Simulation summary

Compound  Space group  Case  Theory  Remark  Result  observed
tin germanide SnGe  P-3m1  P = 1 GPa  HSE06 hybrid DFT  -  lowest optical phonon at the zone centre (negative if imaginary) 38.86 cm⁻¹  -
CuAl3P2Se2  P-4m2  -1% biaxial strain in the (001) plane  HSE06 hybrid DFT  -  calculated smallest direct gap 1.971 eV  -
LaCoSi3  I4mm  -  LAK  -  density of states within about 0.2 eV of the Fermi level 0.362 states/eV per atom  -
LaAlPAs  P-4m2  -  HSE06 hybrid DFT  -  calculated band gap 0.4 eV  -
niobium oxide NbO  Pm-3m  uniaxial strain ∥ [111]: +0.5%  DFT (PBEsol)  -  resistivity from phonons at 300 K (in the basal plane) 14.77 μΩ cm; resistivity from phonons at 300 K (along c) 14.85 μΩ cm; electron-phonon coupling constant λ 0.468; electrons' mean free path at 300 K 9.087 nm  unstrained NbO (NaCl type, Pm-3m): resistivity = 13 μΩ cm (300 K); unstrained NbO (Pm-3m): resistivity = 21 μΩ cm (295 K)
lithium bismuth fluoride LiBiF6  P312  -  HSE06 hybrid DFT  without LO-TO splitting  top optical phonon 578 cm-1  -
calcium gallium silicide CaGa2Si2  P-3m1  -  r2SCAN meta-GGA  doubtful  Drude plasma energy (along c) 2.414 eV  -
zinc molybdenum oxide Zn3MoO6  R3  -2% equibiaxial strain in (0001)  DFT (PBEsol)  -  calculated smallest direct gap 1.786 eV  -
ZrTiS6  Pm  +3.6% shear strain between [010] and [001]  r2SCAN+D3(BJ)  -  energy relative to the unstrained cell 1.653 meV/atom; shear stress 0.733 GPa  -
strontium lead oxide SrPbO3  C2/m  -  r2SCAN meta-GGA  -  mean electron mass 0.34 m_e  -
orthorhombic Cd2SnO4  -  ε_biax = +2.4% in the (100) plane, all other strains zero  MACE-MPA-0 (machine-learned potential)  without LO-TO splitting  top optical phonon 551 cm-1  -
RhNiCuIn  F-43m  -  AM05  -  energy of formation -0.1 eV/atom  -